Formula	Symmetry	Method	Volume [Å³ per atom]	expt.
RbAu4TlP2	I-4	r2SCAN+rVV10	28	-
Fr2Al2Sb2O7	P-3m1	r²SCAN	20	-
Fr₃Cu₃Sb₂	R-3m, rhombohedral	r2SCAN+rVV10	35	-
Zr2ZnGa	P21/m	r²SCAN	19	-
Gd2Co7B3	P6/mmm	r²SCAN	12	-
Rb₂NaSbCl₆	P2₁/c, monoclinic	r2SCAN+rVV10	29	-
Dy₂CoSi₂	C2/m, monoclinic	r²SCAN	19	volume 18.75 Å³/atom (diffraction)
Mn₃AuN	Pm-3m, cubic	r²SCAN	13	-
C₁₆H₁₇ClN₄OS	P-1, triclinic	r2SCAN+rVV10	10	-
Nb₅CrRu₁₀B₄	P4/m, tetragonal	r²SCAN	13	-
Fr₂Rb₅O₂Br₃	I4/mmm, tetragonal	r2SCAN+rVV10	36	-
KCu3F9	Amm2	r²SCAN	13	-